First-principles data

Crystal  Symmetry  System  Functional  Remark  Result  measured
Rb$_2$K$_2$Sr$_3$CaBi$_4$  No. 42  on the lattice of Rb2K2Sr3CaSb4  DFT-r2SCAN  -  lowest zone-center optical phonon frequency (negative if imaginary) 33.21 cm⁻¹; average high-frequency dielectric constant 6.084; n$_{avg}$ (long-wavelength limit, mean over directions) 2.467  -
MgZn$_3$CdTe$_5$  No. 1  -  DFT-PBEsol  -  G$_{Hill}$ 18.44 GPa; isotropic Young's modulus in the Voigt–Reuss–Hill (VRH) scheme 48.69 GPa; Γ-point frequency of the computational cell's topmost phonon branch 251.7 cm⁻¹; ΔH$_{mix}$ relative to MgZn$_4$Te$_5$ (I-4) and MgCd$_4$Te$_5$ (I-4) 1.845 meV atom⁻¹; Hill-averaged Poisson ratio 0.320; speed of sound (longitudinal, polycrystalline) 3.608 km/s  -
HfZrMn4  F-43m  -1% uniaxial strain along [110]  DFT-PBEsol  -  V/N 13.7 Å³/atom  -
BaPtF$_6$  No. 166  -  DFT-PBEsol  -  stiffness matrix element C33 117.9 GPa; stiffness matrix element C44 20.85 GPa; Hill-averaged Poisson ratio 0.316; speed of sound (longitudinal, polycrystalline) 3.626 km/s; polycrystalline transverse sound velocity 1.879 km/s; Debye temperature from elastic wave velocities 256.6 K  -
ZrNb$_3$C$_4$  No. 221  -  r²SCAN+SOC  -  density of states within about 0.2 eV of the Fermi energy 0.315 states/eV per atom  -
NiCuBi2  P-3m1  -  DFT-PBEsol  -  stiffness matrix element C13 66.82 GPa; stiffness matrix element C33 142.6 GPa; stiffness matrix element C44 43.82 GPa; Hill-averaged Poisson ratio 0.325; speed of sound (longitudinal, polycrystalline) 3.542 km/s; polycrystalline transverse sound velocity 1.804 km/s  -
Ga$_4$PBiSb$_2$  No. 160  -  DFT-r2SCAN  -  calculated E$_g$ 0.00 eV  -
PbSn$_3$Se$_4$  No. 65  -  LAK  -  ΔE$_f$ -0.41 eV/atom  -
Ti2Cd  I4/mmm  on the lattice of Ti2Zn  LDA+SOC  -  density of states within about 0.2 eV of the Fermi energy 1.070 states/eV per atom; ⟨v$_F$⟩ 2.512 10⁵ m/s  -
MnNi$_2$SnN  No. 123  -  DFT-r2SCAN  -  net magnetic moment μ 0.52 μB per atom  -
MgScCu$_4$  No. 216  +2% uniaxial strain along [111]  DFT-HSE06  -  lowest zone-center optical phonon frequency (negative if imaginary) 104.0 cm⁻¹  -
M'-YTaO$_4$  -  -0.5% biaxial strain in the (010) plane  CHGNet 0.3.0 (machine-learned potential)  -  total energy per atom referenced to zero strain 0.440 meV atom⁻¹; average of the two in-plane principal stresses (tension taken as positive) -1.250 GPa  -
SrAg$_2$GaSn  No. 107  -  SevenNet-0 (machine-learned potential)  -  lowest zone-center optical phonon frequency (negative if imaginary) -27.69 cm⁻¹  -
Ni$_3$Cu  No. 139  -  DFT-HSE06  -  calculated E$_g$ 0.00 eV  -
HfNb$_2$  No. 65  -  DFT-r2SCAN  -  density of states within about 0.2 eV of the Fermi energy 1.248 states/eV per atom  -
ZrNi$_4$Ga  No. 216  -  DFT-HSE06  doubtful: it includes the strain energy of another functional's geometry  ΔE$_f$ -0.37 eV/atom  -
ordered PbS$_{0.5}$Se$_{0.5}$  No. 141  -  SevenNet-l3i5 (machine-learned potential)  -  lowest zone-center optical phonon frequency (negative if imaginary) -30.01 cm⁻¹  -
β-ZrSi  No. 63  -  SOGGA  -  V/N 17.1 Å³/atom  volume = 17.49 Å³/atom (diffraction)
NbTiGe2  P2/m  on the lattice of HfTiGe2  DFT-PBEsol  -  e-ph coupling constant 0.736; electronic MFP λ$_e$ (T = 300 K) 3.278 nm  -
SO$_3$  No. 14  +3% biaxial strain in the (010) plane  evGW@r²SCAN  -  calculated lowest direct bandgap 10.51 eV  -
Ag$_3$As$_{11}$  No. 8  +2% biaxial strain in the (001) plane  DFT-HSE06  without LO-TO splitting  highest optical phonon frequency at Γ 278 cm⁻¹  -
low-pressure Mg$_3$BN$_3$  -  -1.5% biaxial strain in the (0001) plane  PET-MAD-S 1.6 (machine-learned potential)  -  lowest zone-center optical phonon frequency (negative if imaginary) 56.19 cm⁻¹  -
Y$_2$SSe$_2$  No. 71  -  DFT-PBEsol  -  ΔE$_f$ -1.95 eV/atom  -
Pt2Cu  I4/mmm  -  EAM (force field)  -  lowest zone-center optical phonon frequency (negative if imaginary) 95.25 cm⁻¹  -
SrCaBi4O8  Cm  -  rVV10  -  V/N 18.0 Å³/atom  -
AgCuCdPbSe$_4$  No. 82  -  PET-OMat-S (machine-learned potential)  -  K$_0$ 45 GPa  -
NiAu$_2$Sn$_2$  No. 187  -  PET-OMat-S (machine-learned potential)  without LO-TO splitting  highest optical phonon frequency at Γ 180 cm⁻¹  -
BaCa$_2$P$_2$  No. 164  -  SCAN  -  V/N 30.9 Å³/atom  -
ScNi4Sb  F-43m  -  PET-OMat-S (machine-learned potential)  without LO-TO splitting  highest optical phonon frequency at Γ 339 cm⁻¹  -
La$_5$LuIn$_2$N$_2$  No. 139  -  DFT-PBEsol  -  lowest zone-center optical phonon frequency (negative if imaginary) 31.94 cm⁻¹  -
NaInS$_2$  No. 156  -  DFT-PBEsol  -  V/N 23.0 Å³/atom  NaInS2 (R-3m): volume = 20.76 Å³/atom (diffraction)
rhombohedral Al4C3  R-3m  +0.75% biaxial strain in the (11-20) plane  DFT-PBEsol  -  total energy per atom referenced to zero strain 1.333 meV atom⁻¹; average of the two in-plane principal stresses (tension taken as positive) 2.632 GPa  -